First-principles data

| formula | space group | experiment | functional | result |
|---|---|---|---|---|
| CsYMgTe3 | Cmcm | - | HSE06 hybrid DFT | computed minimum direct energy gap 2.58 eV |
| Rb2In2H3 | C2/m | - | HSE06 hybrid DFT | computed minimum direct energy gap 0.98 eV |
| Bi2Sc2Hf3S12 | C2/m | - | HSE06 hybrid DFT | computed minimum direct energy gap 2.22 eV |
| LuCuP2Se6 | P-31c | - | HSE06 hybrid DFT | computed minimum direct energy gap 2.00 eV |
| demicheleite-(Cl) (bismuth sulfide chloride) | - | band gap 1.89 eV (SbSI type) | HSE06 hybrid DFT | computed minimum direct energy gap 2.66 eV |
| SrGaGeH | P3m1 | - | HSE06 hybrid DFT | computed minimum direct energy gap 1.24 eV; crystallographic density D_x 4.98 g/cm^3; energy above the convex hull of competing phases -53 meV/atom |
| RbBaGaThTe5 | Cmc2_1 | - | HSE06 hybrid DFT | computed minimum direct energy gap 1.26 eV |
| cinnabar (mercuric sulfide) | P3_121 | band gap 2.0 eV, density 8.09 g/cm³ (red, 298 K) | HSE06+D3 | computed minimum direct energy gap 2.21 eV; computed band gap with SOC 2.13 eV; crystallographic density D_x 8.38 g/cm^3; energy above the convex hull of competing phases -174 meV/atom |